Calculated properties

CrTaO4 [I41md], +3% biaxial strain in the (001) plane by mBJ → magnetization M 0.50 μ_B/atom
cubic CaO3Zr, at 1.5 GPa by PBEsol → conduction-band effective mass 0.50 m0
C5Hf4Zr [R-3m], biaxially strained by +2% in the (0001) plane, cell otherwise fixed by PBEsol → N(E) within ~0.2 eV of E_F 0.148 states/eV per atom
Ni3Zn [Pm-3m] by PBEsol → bulk modulus B 200 GPa
GeO8Si2Zr [I-4m2] by LDA (remark: doubtful: it includes the strain energy of another functional's geometry) → E_f -2.83 eV/atom
AlAs2Ga [P3m1] by PBEsol → lowest Γ-point phonon frequency excluding acoustic modes (imaginary reported as negative) 61.87 cm-1
Ge2HfSnO6 [P4/m] by PBE (remark: doubtful) → directional harmonic mean hole mass ⟨1/m_h*⟩⁻¹ 6.223 m0
GaN [P63/mmc] by GW (G0W0 from LDA) → calculated minimum direct band gap 2.201 eV [lab value: GaN (P63mc): band gap 3.39 eV (bulk)]
CdMg2O4Zn [P3m1], at 6 GPa by LDA (remark: doubtful) → ε(0) 7.4
I3PbTl [Cmcm], sheared by +1.5% between the [001] and [100] axes by PBE → one-third of the trace of the high-frequency dielectric tensor 6.191, direction-averaged n(0) 2.488
K6NbPSe8 [R3] by r²SCAN → calculated band gap 2.24 eV
GaN8Sc5Y2 [P4/mmm] by r²SCAN → E_f -1.79 eV/atom
Ga3NPSb [P3m1] by PET-OMAD-S (machine-learned potential) → E_f -0.03 eV/atom
Ga2GeTe4 [R-3m], uniaxially strained by +3% along [0001] by PBE → N(E) within ~0.2 eV of E_F 0.367 states/eV per atom
In2GaScN4 [P3m1] by PBEsol → volume 14.1 A^3/atom
4H-CSi [P63mc] by SCAN → directional harmonic mean hole mass ⟨1/m_h*⟩⁻¹ 0.585 m0 [lab value: hole mass 1 m_e (4H, 300 K)]
Ge4SSe3 [Pm], +0.5% uniaxial strain along [010] by PBE → conduction-band effective mass 0.24 m0
Ba2PbSe6Sn [P4/mmm] by PBEsol → volume 30.6 A^3/atom
Cd5HgTe6 [P3m1] by Stillinger-Weber (force field) → bulk modulus B 43 GPa
PtBi2 [I4/mmm] by LDA → N(E) within ~0.2 eV of E_F 0.437 states/eV per atom
Ag2Au3Sn [C2/m], +2.4% isotropic strain within the (001) plane by PBEsol → N(E) within ~0.2 eV of E_F 0.270 states/eV per atom, mean in-plane stress σ_∥ (positive = tensile) 4.066 GPa
CuNi2Sn [R3m], -2% isotropic strain within the (0001) plane by SevenNet-0 (machine-learned potential) → volume 13.2 A^3/atom [lab value: unstrained CuNi2Sn (Fm-3m): volume 13.05 Å³/atom (diffraction)]
AlN2Sc [P3m1], at 15 GPa by r²SCAN → calculated minimum direct band gap 2.730 eV
S2Se2SiSn, free-standing 2D crystal, +1.2% in-plane biaxial strain by HSE06@PBE (remark: doubtful) → valence band maximum below the vacuum level 6.27 eV